Computed values

Formula  Space group  Method  Average volume per atom [Å^3/atom]  lab value
monoclinic C13H9BF2N2S  Cc  r2SCAN+rVV10  10.2  -
rhombohedral HfZr3Mn8  R3m  r2SCAN  16.4  -
Tl2Ag2USe4  C2/m  r2SCAN+rVV10  26.3  volume 25.67 Å³/atom (100 K, diffraction)
trigonal Nb10Ge6C  P-31m  r2SCAN  15.9  -
monoclinic LaNi3Zn9  C2/m  r2SCAN  14.6  -
CsHoBeS3  Cmcm  r2SCAN+rVV10  25.4  -
rhombohedral Rb3CeNp3S8  R-3m  r2SCAN+rVV10  30.0  -
monoclinic KPbCuCl6  C2  r2SCAN+rVV10  28.4  -
cubic Rb3TeO4F  P-43m  r2SCAN  22.8  -
monoclinic Ir5CuGa6  P2/m  r2SCAN  13.9  -
cubic Sc4NiIn12  Im-3m  r2SCAN  22.1  -
monoclinic KAgMgCl6  C2  r2SCAN+rVV10  27.1  -
C2H10Cr2N2O7  C2/c  r2SCAN+U+rVV10  8.8  volume 9.43 Å³/atom (293 K, diffraction)
trigonal Tl2SnTeO6  P-31c  r2SCAN+rVV10  17.2  -
MgCrF5  C2/c  r2SCAN+U  11.9  -
ZnNi4O6  Cmcm  r2SCAN+U  9.3  -
Li3PaU3S8  R-3m  r2SCAN  23.1  -
tetragonal Y2Cu2B2CN  P4mm  r2SCAN  12.2  -
tetragonal La2VIr3P4  P-4m2  r2SCAN  17.3  -
monoclinic Ca6SbAs2I3  C2/m  r2SCAN+rVV10  31.7  -
tetragonal CaLa14Y  P4/mmm  r2SCAN  37.7  -
orthorhombic SrGaP  Pnma  r2SCAN  24.3  -
trigonal Zr2Rh3In  P-3m1  r2SCAN  17.3  -
tetragonal Ag3Cu2F7  I4/mmm  r2SCAN+U  13.2  -
hexagonal Ca3RhGa3Ge2  P-62m  r2SCAN  20.0  -
cubic Co2Pd2O7  Fd-3m  r2SCAN+U  10.1  -
monoclinic Rb2Cu2AuBr6  C2/m  r2SCAN+rVV10  30.0  -
La3NSe3  Pnma  r2SCAN+rVV10  26.3  -
trigonal K2LiCoCl6  P-3m1  r2SCAN+U+rVV10  22.8  -
Ba2Au4Ga3Al  P-4m2  r2SCAN  22.8  -
orthorhombic Hf6Co2Ir  Immm  r2SCAN  18.3  -
hexagonal Sc6MnSb2  P-62m  r2SCAN  22.9  -